Simulation summary

## TiZrTaSe6 (P3m1), +1.5% biaxial strain in the (0001) plane
LDA results
theoretical energy gap: 0.00 eV

## BaF2 (P6_3/mmc, hexagonal), at 8 GPa
LDA results
directionally averaged hole effective mass (harmonic mean): 1.878 m0

## InAl11O17 (P63/mmc)
DD-PBE0 results
theoretical smallest direct gap: 6.070 eV

## Pb2AlNbO6 (Fm-3m), +1.2% uniaxial strain along [110]
HSE06 results
remark: doubtful
electron effective mass: 0.57 m0

## BeHg3S2Te2 (R3m, rhombohedral)
PBEsol results
enthalpy of formation: -0.23 eV per atom

## CuIn3Sb3 (Fmm2, orthorhombic)
PBEsol results
length of lattice vector a: 4.416 angstrom
cell length b: 4.537 angstrom
c: 33.04 angstrom
density: 7.760 g/cc
avg. NN distance rNN: 3.005 angstrom

## CuNi2AuIn2 (Cmmm, orthorhombic)
LDA results
electronic density of states near the Fermi level (within about 0.2 eV): 0.506 states/eV per atom

## ScAu2Zn (Fm-3m, cubic)
PET-MAD-S 1.6 (machine-learned potential) results
bulk modulus B0: 106 GPa

## BaPbTi2O6 (Amm2, orthorhombic)
PET-MAD-S 1.6 (machine-learned potential) results
volume per atom: 12.8 Å³ per atom

## Ir21B6Sn2 (Fm-3m, cubic)
MGGAC results
electronic density of states near the Fermi level (within about 0.4 eV): 0.616 states/eV per atom

## ordered Ba0.5Sr0.5ZrAs2O8 (C2/m, monoclinic), +2.4% shear strain between [010] and [001]
HSE06 results
theoretical smallest direct gap: 5.514 eV

## 2H-BaNiO3
vdW-DF3-opt2 results
volume per atom: 13.2 Å³ per atom
observed: volume 13.20 Å³/atom (diffraction)

## Mn6NiBi2 (P-62m, hexagonal)
PBEsol results
remark: not the ground state; without LO-TO splitting
highest-frequency Γ mode without LO–TO splitting: 250 1/cm

## SrRhO6Br (P312, trigonal)
HSE06 results
volume per atom: 13.2 Å³ per atom

## Na2GeI4 (I4/mmm)
r²SCAN results
theoretical energy gap: 1.01 eV

## Ti4CoAu8Al3 (P4/mmm, tetragonal), at 8 GPa
HSE06 results
theoretical energy gap: 0.00 eV

## Pb5CdSn2S8 (Cm, monoclinic)
HSE06 results
theoretical smallest direct gap: 1.093 eV

## W3Pd2 (I4/mmm, tetragonal), +3% biaxial strain in the (110) plane, other dimensions held
r²SCAN results
electronic density of states near the Fermi level (within about 0.2 eV): 0.723 states/eV per atom
energy relative to the unstrained structure: 44.67 meV/atom
average in-plane normal stress (+ tensile, − compressive): 14.46 GPa

## ordered RbO4I0.5Br0.5 (I-4m2, tetragonal)
PBEsol results
remark: without LO-TO splitting
highest-frequency Γ mode without LO–TO splitting: 860 1/cm

## ZrSe3 (P2_1/m, monoclinic), -0.8% uniaxial strain along [001]
HSE06+D3 results
volume per atom: 24.0 Å³ per atom
observed: unstrained ZrSe3 (P21/m): volume 23.89 Å³/atom (diffraction)

## PtSeS (Pm, monoclinic), Pm order with 46% unlike pairs
rev-vdW-DF2 results
volume per atom: 20.4 Å³ per atom

## Ti5Ir3 (Im-3m, cubic)
r²SCAN results
theoretical energy gap: 0.00 eV

## Cr2Ir2CoNi (Pm, monoclinic)
r²SCAN results
reflectance at 589 nm: 69.95 %
index of refraction at 589 nm: 4.297
extinction coefficient at 589 nm: 5.398
index of refraction at 193 nm: 1.004
extinction coefficient at 193 nm: 2.394

## CaFeIrGe2 (I-4m2), -0.75% biaxial strain in the (100) plane
r²SCAN results
total magnetic moment per atom: 0.54 μ_B/atom

## tetragonal perovskite SrSnO3, at 3 GPa
PBEsol results
volume per atom: 13.0 Å³ per atom
observed: SrSnO3 (Pnma) at ambient pressure: volume 13.07 Å³/atom (diffraction)

## Zn2CrS4 (Fmm2)
LDA results
total magnetic moment per atom: 0.29 μ_B/atom

## Zr2GePTe2 (P-4m2), on the lattice of Zr2GeAsTe2
MS-PBEl results
reflectance at 589 nm: 50.39 %
index of refraction at 589 nm: 4.059
extinction coefficient at 589 nm: 2.671
index of refraction at 193 nm: 1.290
extinction coefficient at 193 nm: 2.587

## CoSb2-type IrN2, -1% uniaxial strain along [010]
MS1 results
electron effective mass: 1.46 m0

## Mg4HgPbSe4Te2 (Cm, monoclinic), +3% biaxial strain in the (010) plane
LDA results
theoretical smallest direct gap: 1.170 eV

## C4H7BrINTe2 (Cc, monoclinic)
LAK results
remark: doubtful: it includes the strain energy of another functional's geometry
enthalpy of formation: -0.11 eV per atom

## delafossite LuAgO2
r²SCAN results
theoretical smallest direct gap: 3.326 eV

## Zr2Ti2MoC4 (Cm, monoclinic)
r²SCAN results
volume per atom: 12.6 Å³ per atom